| Formula | Symmetry | Case | Functional | Remark | Highest optical phonon frequency at Γ [cm⁻¹] | experiment |
|---|---|---|---|---|---|---|
| K3AgBr3I | Cm, #8 | - | PET-OMat-S (machine-learned potential) | without LO-TO splitting | 145 | - |
| Ti2Pt2Ni2InAl | P-4m2, #115 | at 3 GPa | r²SCAN | without LO-TO splitting | 336 | - |
| In2B4As3Bi3 | P3m1 | - | GGA-PBEsol | without LO-TO splitting | 622 | - |
| Ba2ZrTiO6 | Fm-3m, #225 | under uniaxial strain of +1.5% in the [111] direction, other dimensions fixed | r²SCAN | without LO-TO splitting | 762 | - |
| MgHf2Sn | P4/mmm | - | LDA | without LO-TO splitting | 271 | - |
| CoSi | Pnma | +2.4% biaxial strain in the (001) plane, other dimensions held | r²SCAN | without LO-TO splitting | 423 | unstrained CoSi (P213): highest zone-centre phonon 420 cm⁻¹ (single crystal, infrared reflectivity) |
| MgNi2Ga | P4/mmm, #123 | - | GGA-PBEsol | without LO-TO splitting | 352 | - |
| RbYRuH6 | F-43m, #216 | lattice parameters set to KYRuH6 values | r²SCAN | without LO-TO splitting | 1815 | - |
| AgSn2 | Fm-3m, #225 | biaxial ε∥ = +0.8%, (111) plane | r²SCAN | without LO-TO splitting | 117 | - |
| CaAuMgSi2 | I-4m2, #119 | - | PET-MAD-S 1.6 (machine-learned potential) | without LO-TO splitting | 449 | - |
| rock-salt titanium(IV) carbide | - | uniaxial strain ε = +1.5% along [001] | HSE03 | without LO-TO splitting | 535 | - |
| La2AuAg3 | Pmm2, #25 | at 3 GPa | r²SCAN | without LO-TO splitting | 168 | - |
| reidite (ZrSiO4) | I41/a | +0.8% biaxial strain in the (001) plane | r²SCAN | without LO-TO splitting | 875 | unstrained ZrSiO4 (I41/a): highest zone-centre phonon 887 cm⁻¹ (298 K, Raman) |
| Bi2ZrO5 | Cmc2_1, #36 | - | r²SCAN | without LO-TO splitting | 802 | - |
| KNaTl2I4 | P2/m, #10 | uniaxial strain ε = -3% along [100] | r²SCAN | without LO-TO splitting | 129 | - |
| HfPtSSe3 | P3m1, #156 | - | HSE06+D3 | without LO-TO splitting | 313 | - |